First-principles data

compound, space group, system, theory, result, experiment
calcium iridium nickel silicide CaIrNiSi₂, "I4̄m2, no. 119", -, DFT (r2SCAN), lowest optical phonon at the zone centre (negative if imaginary) 158.4 cm⁻¹, -
niobium tungsten molybdenum carbide NbWMoC₃, "Amm2, no. 38", -, PET-MAD-S 1.6 (machine-learned potential), lowest optical phonon at the zone centre (negative if imaginary) 134.8 cm⁻¹, -
MgCdSeTe, R3m, -, DFT (PBEsol), lowest optical phonon at the zone centre (negative if imaginary) 38.02 cm⁻¹, -
Mg2ZnO3, Cc, -2.4% biaxial strain in the (001) plane, DFT (PBEsol), lowest optical phonon at the zone centre (negative if imaginary) 104.5 cm⁻¹; mean electronic relative permittivity 3.527; long-wavelength refractive index (mean over directions) 1.878, -
Nb4W3Al, Pmmm, -, MACE-MPA-0 (machine-learned potential), lowest optical phonon at the zone centre (negative if imaginary) 85.81 cm⁻¹, -
TaVWRu, P4mm, -1.5% uniaxial strain along [110], PET-MAD-S 1.6 (machine-learned potential), lowest optical phonon at the zone centre (negative if imaginary) 124.6 cm⁻¹, -
tetragonal PbTiO₃, -, strained +1.5% in shear between [001] and [100], DFT (PBEsol), lowest optical phonon at the zone centre (negative if imaginary) 93.91 cm⁻¹; mean electronic relative permittivity 6.987; long-wavelength refractive index (mean over directions) 2.643, "unstrained PbTiO3 (P4mm): electronic permittivity = 7 (300 K), refractive index = 2.668 (ceramic, at 633 nm, 300 K, ellipsometry)"
Ta6NiPt3, Amm2, "+1.5% biaxial strain in the (100) plane, other dimensions held", PET-OMat-S (machine-learned potential), lowest optical phonon at the zone centre (negative if imaginary) 44.94 cm⁻¹, -
rubidium potassium lanthanum chloride RbK₂LaCl₆, "R3, no. 146", -, DFT (r2SCAN), lowest optical phonon at the zone centre (negative if imaginary) 52.51 cm⁻¹; mean electronic relative permittivity 2.323; long-wavelength refractive index (mean over directions) 1.524; birefringence (extraordinary less ordinary index) -0.006, -
ordered LiTlS₀.₅Te₁.₅, "C2, no. 5", (001)-plane biaxial strain: -0.5%, MACE-MPA-0 (machine-learned potential), lowest optical phonon at the zone centre (negative if imaginary) 34.74 cm⁻¹, -
Sr2AgMg, Amm2, -, hybrid DFT (HSE06), lowest optical phonon at the zone centre (negative if imaginary) 70.62 cm⁻¹, -
CaN₂Cl₂, "C2/m, no. 12", "(001) biaxial strain, ε∥ = +2.4%, ε⊥ = 0", r2SCAN+D3(BJ), lowest optical phonon at the zone centre (negative if imaginary) 33.29 cm⁻¹, -
YGe₂NbO₈, "I4̄, no. 82", -, DFT (PBEsol), lowest optical phonon at the zone centre (negative if imaginary) 132.1 cm⁻¹; mean electronic relative permittivity 5.311; mean lattice thermal conductivity at 300 K 5.412 W/(m K); lattice thermal conductivity across the c axis at 300 K 6.219 W/(m K); lattice thermal conductivity along the c axis at 300 K 3.797 W/(m K); mean lattice thermal conductivity at 300 K with a single isotope of each element 5.437 W/(m K), -
Ca2SF2, P-3m1, +1.5% shear strain between [0001] and [1-100], HSEsol, lowest optical phonon at the zone centre (negative if imaginary) 157.7 cm⁻¹, -
magnesium tin telluride Mg₃SnTe₄, "R3̄m, no. 166", -, DFT (PBEsol), lowest optical phonon at the zone centre (negative if imaginary) 49.54 cm⁻¹, -
cesium aluminum chloride Cs₂AlCl₅, "I4mm, no. 107", -, DFT (r2SCAN), lowest optical phonon at the zone centre (negative if imaginary) 39.40 cm⁻¹; mean electronic relative permittivity 2.390; long-wavelength refractive index (mean over directions) 1.546; birefringence (extraordinary less ordinary index) -0.023, -